First-principles data

Bi₄Au₃Sm₃ [I4̄3d] was studied in r²SCAN, where its mass density equals 11.76 g/cm^3 and its E_hull (compound itself excluded from the hull) equals -41 meV atom⁻¹.
Within r²SCAN, osarsite (OsAsS) is found to have an average volume per atom of 16.4 A^3/atom.
CuCaAs [P6₃/mmc] was studied in r2SCAN+rVV10, where its enthalpy of formation equals -0.95 eV/atom.
Cs2Cu3NiF10 [P-1] was studied in spin-polarised G₀W₀@HSE06, where its energy of the lowest unoccupied d state relative to the CBM (G0W0 on HSE06) equals 0.00 eV.
Hf₂Ag₃F₁₄ [C2/m] was studied in r²SCAN, where its average volume per atom equals 15.0 A^3/atom. As measured, it has a volume of 14.76 Å³/atom (diffraction).
Ti6PdGe [Pm-3] was studied in the RPA on formation and cohesion (on r2SCAN's orbitals), where its RPA cohesive energy equals 4.75 eV/atom.
AlCdAgTe₃ [C222₁] was studied in the RPA on the volume (on r2SCAN's orbitals), where its volume in the random-phase approximation equals 31.76 A^3/atom.
Within r2SCAN+U, monoclinic CrKF₃ is found to have an average volume per atom of 14.6 A^3/atom. Measurements on it find a volume of 14.55 Å³/atom (diffraction).
Within r²SCAN, BaBS3 [P21/c] is found to have an average volume per atom of 28.1 A^3/atom.
a Ho₂CTe(101̄7) slab [R3̄m] was studied in r2SCAN+rVV10, where its electron work function equals 4.29 eV.
Within HSE06, with r2SCAN's spin-orbit correction, Ge5Se4S [R3m] (light: sun, lifetime: 1, gap: HSE06, bands: semilocal) is found to have a theoretical energy gap of the cell's light-absorbing material of 0.56 eV.
Within r2SCAN+DMFT at 600 K with a fixed double counting, paramagnetic, Ru₃MnSi₈ [C2/m] (double counting: fixed, kelvin: 600) is found to have an energy gap from paramagnetic DMFT of 0.0 eV.
GdLaO₂ [R3̄m] was studied in r2SCAN+rVV10, where its net spin moment equals 0.00 Bohr magnetons per atom.
CuAlSeS [Pmm2] was studied in r2SCAN+rVV10, where its compression modulus equals 84 GPa.
Within PBEsol, BiInTi₆ [Pm3̄] is found to have a shear modulus μ of 31 GPa and an E of 86 GPa.
Within r2SCAN+rVV10, Sb₁₆Te₃ [R3̄m] is found to have an average volume per atom of 31.3 A^3/atom.
Ti2SiN [P63/mmc] was studied in the RPA on formation and cohesion (on r2SCAN's orbitals), where its RPA cohesive energy equals 5.80 eV/atom.
Within r²SCAN, Ga₅Mn₂ [P4/mbm] is found to have a compression modulus of 84 GPa.
Al₂Se₃ [R3̄c] was studied in HSE06, where its theoretical smallest valence-to-conduction band separation at the same k-point equals 2.25 eV. In experiments on Al2Se3 (wurtzite, P63mc), the band gap is 3.1 eV (298 K).
Within r²SCAN, a rock-salt CaS(100) slab [Fm3̄m] is found to have a specific surface energy of 0.51 J/m2.
Within r2SCAN+rVV10, diamond cubic Si [Fd-3m] is found to have a shear modulus μ of 68 GPa and an E of 166 GPa. In the lab, Si (Fd-3m) shows a shear modulus of 66.5 GPa and a Young's modulus of 160 GPa (300 K, nominal value).
SrMo2TeO9 [P21] was studied in r²SCAN, where its average volume per atom equals 13.8 A^3/atom.
Within r²SCAN, Rh₄Fe₃Ge [P4/mmm] (remark: the magnetic order is undecided) is found to have a net spin moment of 0.49 Bohr magnetons per atom.
Within r²SCAN, Nb₂Sr₂O₇ [P2₁] is found to have a net spin moment of 0.00 Bohr magnetons per atom.
VCoSi [Pnma] was studied in the RPA on formation and cohesion (on r2SCAN's orbitals) (remark: from ferromagnetic hcp Co), where its formation energy E_f at the RPA level equals -0.50 eV/atom.
Sn₂Rh [I4/mcm] was studied in r²SCAN, where its compression modulus equals 123 GPa.
Within r²SCAN, TaK₂Cl₆ [I4/mmm] is found to have an enthalpy of formation of -1.89 eV/atom. Experimentally, TaK2Cl6 (phase not stated) has a formation enthalpy of -1648 kJ/mol (single crystal, 298 K).
BaI2·2H2O [C2/c] was studied in r²SCAN, where its net spin moment equals 0.00 Bohr magnetons per atom.
CaRb₂F₄ [I4/mmm] was studied in diffusion Monte Carlo on cohesion (with LDA's fixed nodes, against r2SCAN+rVV10), where its change in cohesive energy on going from DFT to diffusion QMC equals -0.13 eV/atom.
VNi₃Te₄ [P3̄m1] was studied in r²SCAN, where its mass density equals 7.73 g/cm^3, its E_hull (compound itself excluded from the hull) equals 87 meV atom⁻¹, its cohesion energy equals 3.69 eV/atom and its electronic DOS g(E_F) equals 0.54 per eV per atom.
Within r2SCAN+rVV10, Cd₂SbAs₂Cl [C2/c] is found to have a net spin moment of 0.00 Bohr magnetons per atom.
MnCaSi₂O₆ [C2/c] was studied in derived from the RPA on the spins' coupling (on r2SCAN+U's orbitals), where its E_FM − E_AFM for the lowest antiparallel configuration (RPA) equals 9.8 meV per magnetic atom.